Simulation summary

With HSE06, we obtain for the InAlP₂(100) surface in Pmn2₁, No. 31 (thickness t = 8.0 Å) a calculated direct band gap of 2.806 eV. Experiment gives Al0.5In0.5P (alloy, F-43m) a smallest direct gap of 2.69 eV (film, 5 K). With PBEsol, we obtain for ZrTiN₂ in P2/m, No. 10 a DOS within ~0.4 eV of EF of 0.373 states/eV per atom. With r2SCAN, we obtain for a Zr_Sc center (site 2 of 2) in LaSc₂RuO₆ in R3, No. 146 (25% Zr substitution) a total spin moment per cell of 1 μB and a maximum site-projected spin moment of 0.573 μB. With PBE+D3(BJ), we obtain for In₄Se₃S in R3m, No. 160 a hole conductivity effective mass (directional harmonic mean) of 0.114 mₑ, a shear modulus (VRH average) of 15.18 GPa, a Young's modulus E in the Hill approximation of 38.60 GPa, an elastic modulus C11 of 65.99 GPa, an elastic modulus C12 of 21.48 GPa and an elastic modulus C13 of 14.61 GPa. Calculations on the ZrTiSi₂(010) surface in Pmn2₁, No. 31 (thickness t = 6.7 Å) with PBEsol yield an E_surf of 2.64 J/m^2. Calculations on a (001)-oriented film of CdO (cadmium oxide) (thickness ≈ 7 Å, Cu substituted for the outermost Cd) with PBE yield an electron work function of 5.72 eV. With LDA, we obtain for the (100) surface of alpha-CuV2O6 in P-1 (10.0 Å film) (remark: doubtful) a total magnetic moment per atom of 0.04 μB per atom. With r2SCAN+rVV10, we obtain for BiSb₃Te₆ in Pm, No. 6 (remark: doubtful: the gap is so narrow that the bands may be crossed or inverted) a calculated E_gap of 0.14 eV. Experiment gives BiSb3Te6 (alloy, R-3m) a band gap of 0.17 eV (FTIR absorption edge).